{"compound": "ZnB2Se4", "space_group": "I-4, tetragonal", "method": "r2SCAN meta-GGA", "V/N [Å^3/atom]": 18.7}
{"compound": "Li2Ca3AgSb3", "space_group": "Amm2, orthorhombic", "method": "r2SCAN meta-GGA", "electron effective mass for density of states calculations [m₀]": 0.58, "electron effective mass in the lightest direction [m₀]": 0.16, "m*_e along the heaviest axis [m₀]": 1.67, "interband spacing to the next-higher band at the electron band edge [eV]": 0.87, "DOS effective mass m_d* for holes [m₀]": 0.33, "minimum eigenvalue of the hole effective-mass tensor [m₀]": 0.14}
{"compound": "Li4RhH4", "space_group": "I4/m, tetragonal", "method": "r²SCAN+rVV10, for the best-conducting or the mean polarisation", "lowest plasmon excitation energy (polarization-averaged or polarized along the best-conducting direction) [eV]": 2.84}
{"compound": "tetragonal Na3PS4", "space_group": "P-421c", "method": "r2SCAN meta-GGA", "ion-clamped dielectric constant (r²SCAN)": 3.94}
{"compound": "LiV2WO6", "space_group": "R3, rhombohedral", "method": "r2SCAN meta-GGA", "V/N [Å^3/atom]": 10.2}
{"compound": "CsIn3Te5", "space_group": "Cm, monoclinic", "method": "GGA-PBE", "V/N [Å^3/atom]": 42.1}
{"compound": "RbBaLaTi3O9", "space_group": "Pmn21, orthorhombic", "method": "HSE06 hybrid DFT", "calculated minimum direct energy gap [eV]": 3.28}
{"compound": "BaPbSnO3", "space_group": "P21/m, monoclinic", "method": "r2SCAN meta-GGA", "electron effective mass for density of states calculations [m₀]": 0.52, "electron effective mass in the lightest direction [m₀]": 0.28, "m*_e along the heaviest axis [m₀]": 0.61, "interband spacing to the next-higher band at the electron band edge [eV]": 0.03, "DOS effective mass m_d* for holes [m₀]": 0.33, "minimum eigenvalue of the hole effective-mass tensor [m₀]": 0.23}
{"compound": "NaAu3Se2", "space_group": "P-3m1, trigonal", "method": "r2SCAN meta-GGA", "remark": "without LO-TO splitting", "highest-frequency Γ mode without LO–TO splitting [cm^-1]": 242}
{"compound": "ScNiSi2", "space_group": "Cmcm", "method": "r2SCAN meta-GGA", "V/N [Å^3/atom]": 14.7}
{"compound": "NaPd2In", "space_group": "I4/mmm, tetragonal", "method": "PBEsol, at 300 K with vibrations", "atomic volume at room temperature with phonon contributions (PBEsol) [Å^3/atom]": 17.02}
{"compound": "HfTiSe2S4", "space_group": "Pm", "method": "r²SCAN+D4", "E_form [eV per atom]": -1.19}
{"compound": "ThFeP2", "space_group": "P4/nmm", "method": "r2SCAN meta-GGA", "largest local moment [Bohr magnetons]": 1.26, "saturation magnetisation μ_0M_s [T]": 0.00, "absolute value of the spin polarization at E_F [%]": 0.0, "min(E_non-FM) − E_FM [meV per magnetic atom]": -22}
{"compound": "beryllium carbonate (BeCO3)", "space_group": "R-3c, rhombohedral", "method": "HSE06 hybrid DFT", "remark": "without LO-TO splitting", "highest-frequency Γ mode without LO–TO splitting [cm^-1]": 1488}
{"compound": "CaMg3(CO3)4", "space_group": "R32", "method": "r2SCAN meta-GGA", "E_form [eV per atom]": -2.26, "expt.": "formation enthalpy = -4529.6 kJ/mol, or -2.3473 eV/atom (huntite, 298.15 K)"}
{"compound": "Li2BrO2(ClO2)", "space_group": "Cm, monoclinic", "method": "r²SCAN, of the electrons alone", "birefringence Δn": 0.316, "optical index n": 1.621}
{"compound": "ZrNiAl5", "space_group": "P4/mmm, tetragonal", "method": "r2SCAN meta-GGA", "r2SCAN electron-phonon resistivity at room temperature in the lowest-resistivity direction [μΩ-cm]": 14.68, "ratio of the largest to the smallest principal resistivity calculated with r2SCAN": 2.18, "resistivity due to phonon scattering at 77 K, calculated with Ziman's formula [μΩ-cm]": 2.01, "phonon-limited (1/ρ)(dρ/dT) at room temperature from r2SCAN [% per K]": 0.38, "τ_Drude (300 K, r2SCAN) [fs]": 11.9, "r2SCAN plasma frequency [eV]": 4.79}
{"compound": "potassium dichloroiodate (KICl2)", "space_group": "Pa-3, cubic", "method": "r²SCAN+rVV10", "V/N [Å^3/atom]": 32.0, "expt.": "KICl2 (P21/c): volume = 33.47 Å³/atom (diffraction)"}
{"compound": "Mg2Pd3CuBi3", "space_group": "P3m1, trigonal", "method": "r²SCAN+rVV10", "V/N [Å^3/atom]": 21.1}
{"compound": "KInO2", "space_group": "P63/mmc, hexagonal", "method": "r2SCAN meta-GGA", "net magnetization [μB/atom]": 0.00}
{"compound": "KCu3Se2", "space_group": "C2/m, monoclinic", "method": "r²SCAN+rVV10", "V/N [Å^3/atom]": 19.2}
{"compound": "SrAl2Se4", "space_group": "I422, tetragonal", "method": "r2SCAN meta-GGA", "volumetric mass density [g/cm3]": 4.01, "energy above the convex hull of competing phases [meV atom⁻¹]": 16, "cohesive energy of the solid [eV per atom]": 4.19}
{"compound": "BaCu2S2", "space_group": "P-3m1", "method": "r2SCAN meta-GGA", "optical dielectric constant": 8.32}
{"compound": "wurtzite ZnS", "space_group": "P63mc", "method": "HSE06 hybrid DFT", "calculated electronic band gap [eV]": 3.35, "expt.": "band gap = 3.91 eV (2H, 2 K, gap at Gamma)"}
{"compound": "Y6Se5", "space_group": "C2/m", "method": "GGA-PBEsol", "V/N [Å^3/atom]": 24.4}
{"compound": "ScZr2O5Br", "space_group": "P21/m, monoclinic", "method": "r²SCAN+D4", "frequency of the lowest Γ-point optical mode [cm^-1]": 39, "wavenumber of the highest vibrational mode at the Brillouin zone center with TO–LO splitting [cm^-1]": 732, "lowest principal static relative permittivity": 8.31}
{"compound": "LiCuAl6", "space_group": "Fm-3m, cubic", "method": "r2SCAN meta-GGA", "net magnetization [μB/atom]": 0.00}
{"compound": "ScRh3C", "space_group": "Pm-3m, cubic", "method": "r2SCAN meta-GGA", "V/N [Å^3/atom]": 13.5}
{"compound": "KPdH4", "space_group": "Cmcm, orthorhombic", "method": "r²SCAN+rVV10", "V/N [Å^3/atom]": 13.2}
{"compound": "Ag2Cd5In4Se12", "space_group": "P21, monoclinic", "method": "r²SCAN+rVV10", "electron effective mass in the lightest direction [m₀]": 0.11, "m*_e along the heaviest axis [m₀]": 0.12, "electron effective mass for density of states calculations [m₀]": 0.11, "interband spacing to the next-higher band at the electron band edge [eV]": 1.22, "minimum CB to CB+1 separation ΔE_min around the CBM [eV]": 1.06, "magnitude of the exchange splitting of the conduction band edge [eV]": 0.00}
{"compound": "BaAu2S8O28", "space_group": "I422, tetragonal", "method": "r²SCAN+rVV10", "V/N [Å^3/atom]": 15.7}
{"compound": "potassium stannate (K2SnO3)", "space_group": "Cmc21, orthorhombic", "method": "r²SCAN, at 0 K, by one route", "spontaneous polarization [μC/cm²]": 12.8}